Computed values

trigonal TiGa<sub>2</sub>S<sub>4</sub> in P-3m1, no. 164 by r2SCAN+rVV10 → bulk elastic modulus 42 GPa
orthorhombic WNbGaO<sub>6</sub> in Pbcn, no. 60 by r²SCAN → ρ 7.55 g/cc, energy relative to the most stable decomposition products 105 meV atom⁻¹, E<sub>coh</sub> per atom 6.12 eV atom⁻¹, density of states at the Fermi level 0.14 per eV per atom
orthorhombic Sc<sub>2</sub>Si<sub>2</sub>N<sub>4</sub>Se in Pmn2<sub>1</sub>, no. 31 by r2SCAN+rVV10 → atomic volume 13 Å3/atom
orthorhombic V<sub>2</sub>ScGe in Cmcm, no. 63 by r²SCAN → calculated energy gap 0.0 eV
tetragonal InCsO<sub>2</sub> in I-42d, no. 122 by HSE06 → calculated minimum direct band gap 3.41 eV
trigonal WY<sub>2</sub>BaTe<sub>6</sub> in P-3m1, no. 164 by r²SCAN (remark: the magnetic order is undecided) → total magnetic moment per atom 0.2 μ_B/atom
orthorhombic SiO<sub>2</sub> in Pnma, no. 62 by r²SCAN → total magnetic moment per atom 0.0 μ_B/atom
rhombohedral NbZr<sub>3</sub>C<sub>4</sub> in R-3m, no. 166 by r²SCAN → ρ 6.85 g/cc, energy relative to the most stable decomposition products 7 meV atom⁻¹, E<sub>coh</sub> per atom 7.67 eV atom⁻¹, density of states at the Fermi level 0.25 per eV per atom
trigonal Cr<sub>3</sub>FeTe<sub>6</sub> in P-31c, no. 163 by r2SCAN with spin-orbit coupling in second variation → orbital magnetic moment of the most magnetic atom (r2SCAN) 0.084 μ_B
orthorhombic RuRb<sub>2</sub>O<sub>4</sub> in Pnma, no. 62 by r²SCAN → largest site-resolved magnetic moment 0.79 μ_B, spontaneous magnetization 0.00 T, energy gain of the FM state over the most stable alternative spin configuration -4 meV per magnetic atom
tetragonal AlRh<sub>4</sub>FeSc<sub>2</sub>B<sub>2</sub> in P4/mmm, no. 123 by r²SCAN → ρ 7.27 g/cc, energy relative to the most stable decomposition products 326 meV atom⁻¹, E<sub>coh</sub> per atom 5.64 eV atom⁻¹, density of states at the Fermi level 0.38 per eV per atom
monoclinic YPSe<sub>3</sub> in P2<sub>1</sub>, no. 4 by r2SCAN+rVV10 → atomic volume 26 Å3/atom
PdIn2GeTe5 in P3m1 by r2SCAN+rVV10 → ρ 7.13 g/cc, energy relative to the most stable decomposition products 98 meV atom⁻¹, E<sub>coh</sub> per atom 3.19 eV atom⁻¹, density of states at the Fermi level 0.53 per eV per atom
TaRhZn in P4/mmm by r²SCAN → formation enthalpy -0.4 eV atom⁻¹
triclinic InNiC in P-1, no. 2 by r²SCAN → formation enthalpy -0.1 eV atom⁻¹
K3LiGe2Si2 in Pnma by r²SCAN → atomic volume 29 Å3/atom
cubic Fe<sub>2</sub>Pa in Fd-3m, no. 227 by r²SCAN → formation enthalpy 0.0 eV atom⁻¹
orthorhombic VBe<sub>2</sub>O<sub>4</sub> in Cmce, no. 64 by r2SCAN+U → formation enthalpy -2.7 eV atom⁻¹
triclinic YH<sub>2</sub>IO<sub>6</sub> in P1, no. 1 by a learned potential, on a structure that the potential relaxed and DFT didn't → volume after relaxation with a machine-learning interatomic potential instead of DFT 11.52 Å3/atom, MLIP formation energy (MLIP-relaxed structure, no DFT relaxation) -1.437 eV atom⁻¹, MLP-predicted formation energy with respect to competing phases for a structure relaxed by the MLP only, without DFT 96 meV atom⁻¹
orthorhombic GaCoSe<sub>3</sub> in Cmc2<sub>1</sub>, no. 36 by r2SCAN+rVV10 → calculated energy gap 0.2 eV
trigonal BiBr in P-3m1, no. 164 by HSE06 with spin-orbit coupling → calculated energy gap 1.0 eV [experimental value: BiBr (C2/m): band gap 0.22 eV (infrared absorption at room temperature)]
cubic Ru<sub>3</sub>WB in Pm-3m, no. 221 by r²SCAN → formation enthalpy 0.1 eV atom⁻¹
tetragonal GaMn<sub>2</sub> in I4/mmm, no. 139 by GGA-PBEsol (remark: the magnetic order is undecided) → largest site-resolved magnetic moment 0.62 μ_B, spontaneous magnetization 0.00 T, absolute value of the spin polarization at E<sub>F</sub> 0.00 %, energy gain of the FM state over the most stable alternative spin configuration -4 meV per magnetic atom [experimental value: GaMn2 (phase not stated): saturation magnetisation 0.59 T (298 K)]
orthorhombic Ru<sub>2</sub>TiP<sub>3</sub> in Pnma, no. 62, ISPIN = 1 by r2SCAN+rVV10 → formation enthalpy -0.8 eV atom⁻¹
monoclinic Co<sub>3</sub>Fe<sub>8</sub>O<sub>16</sub>H<sub>2</sub> in Cm, no. 8 by r2SCAN+U (remark: the magnetic order is undecided) → largest site-resolved magnetic moment 3.99 μ_B, spontaneous magnetization 0.81 T, energy gain of the FM state over the most stable alternative spin configuration -76 meV per magnetic atom
orthorhombic Al<sub>2</sub>CoSi in Cmcm, no. 63 by r²SCAN → atomic volume 14 Å3/atom
Ti4CO2 in P-3m1 by r2SCAN+rVV10 → ρ 5.15 g/cc, energy relative to the most stable decomposition products 25 meV atom⁻¹, E<sub>coh</sub> per atom 6.73 eV atom⁻¹, density of states at the Fermi level 0.36 per eV per atom
monoclinic RuCrSbO<sub>7</sub> in C2, no. 5 by r2SCAN+U+rVV10 (remark: the magnetic order is undecided) → total magnetic moment per atom 0.2 μ_B/atom
hexagonal Fe<sub>2</sub>LiRbO<sub>4</sub> in P-62c, no. 190 by r2SCAN+U → largest site-resolved magnetic moment 3.67 μ_B, spontaneous magnetization 0.00 T, energy gain of the FM state over the most stable alternative spin configuration -314 meV per magnetic atom
TiMoO4F2 in Pm, no. 6 by r2SCAN+rVV10 → bulk elastic modulus 62 GPa
triclinic RuMnMg<sub>2</sub>N<sub>4</sub> in P-1, no. 2 by r²SCAN → largest site-resolved magnetic moment 2.57 μ_B, spontaneous magnetization 0.00 T, absolute value of the spin polarization at E<sub>F</sub> 0.00 %, energy gain of the FM state over the most stable alternative spin configuration -17 meV per magnetic atom
monoclinic PmP<sub>2</sub>O<sub>6</sub>Br in P2<sub>1</sub>, no. 4 by r2SCAN+rVV10 (remark: 4f levels left out) → calculated minimum direct band gap 5.70 eV